{"compound": "monoclinic ScIn₂AlN₄ (scandium indium aluminum nitride)", "space_group": "Cm, no. 8", "method": "DFT (PBEsol)", "volume [Å3/atom]": 13.8}
{"compound": "MgCdTe2", "space_group": "P3m1", "method": "r2SCAN meta-GGA", "volume [Å3/atom]": 34.6}
{"compound": "monoclinic NiRh₂Te₄ (nickel rhodium telluride)", "space_group": "Cm, no. 8", "method": "DFT (PBEsol)", "volume [Å3/atom]": 20.9}
{"compound": "monoclinic W₂Mo₅ intermetallic", "space_group": "C2/m, no. 12", "method": "PET-OMAD-S (machine-learned potential)", "volume [Å3/atom]": 15.4}
{"compound": "RhPd", "space_group": "R-3m", "method": "PET-OMat-S (machine-learned potential)", "volume [Å3/atom]": 14.6}
{"compound": "monoclinic As₂Sb₂S₃Te₃", "space_group": "C2/m, no. 12", "method": "DFT (PBE)", "volume [Å3/atom]": 28.6}
{"compound": "ferroelectric LiNbO3", "space_group": "R3c", "method": "MACE-MPA-0 (machine-learned potential)", "volume [Å3/atom]": 11.2, "expt.": "volume = 10.55 Å³/atom (diffraction)"}
{"compound": "cubic Cu₄ZrPd₃ intermetallic", "space_group": "Im-3m, no. 229", "method": "PET-OMat-S (machine-learned potential)", "volume [Å3/atom]": 14.3}